Computed values

When beta-InSe (space group P63/mmc) (uniaxial ε_[11-20] = +1%, ε⊥ = 0) is calculated with rVV10 (remark: without LO-TO splitting), the highest phonon wavenumber at q = 0 (without LO–TO splitting) is 209 cm^-1. In experiments on unstrained InSe (P63/mmc), the highest zone-centre phonon is 227 cm⁻¹ (micro-Raman at room temperature). When NiPS (space group P3m1) is calculated with r2SCAN+rVV10, the calculated density is 4.637 g/cc, the mean distance to the closest neighbouring atom is 2.243 Å, the unit-cell edge length a is 3.401 Å, the c is 4.352 Å and the mean distance between the sulfur site and the 3 closest atoms is 2.271 Å. We ran DFT-PBEsol on RuIr3 (space group P4/mmm) and found that its average volume per atom is 13.9 Å^3/atom. We ran DFT-r2SCAN on LaBS3 (space group C2/m) (remark: without LO-TO splitting) and found that its highest phonon wavenumber at q = 0 (without LO–TO splitting) is 691 cm^-1. We ran TASK on SiBr3 (space group R-3) (at 3 GPa) and found that its calculated Eg^dir is 5.490 eV. When NbAlO4 (space group I41md) is calculated with AM05, the calculated Eg^dir is 1.902 eV. We ran MS-PBEl on Ti4ZrC5 (space group I4/m) (keeping the TaTi4C5 lattice) and found that its calculated energy band gap is 0.00 eV. We ran MACE-MPA-0 (machine-learned potential) on SrBaTe2 (space group R3m) and found that its average volume per atom is 41.4 Å^3/atom. When BiIn2SbS2 (space group Cm) is calculated with r2SCAN+rVV10, the average volume per atom is 29.7 Å^3/atom. We ran r2SCAN+rVV10 on VW3Se4Te4 (space group Pmm2) and found that its heat of formation is -0.39 eV atom⁻¹. When CoPt3O6 (space group Cmmm) (at 4 GPa) is calculated with SevenNet-0 (machine-learned potential) (remark: not the ground state), the lowest zone-centre optic mode frequency (negative when imaginary) is 75.15 cm^-1. We ran DFT-PBEsol on MgZnGeS4 (space group I-4) and found that its heat of formation is -0.78 eV atom⁻¹.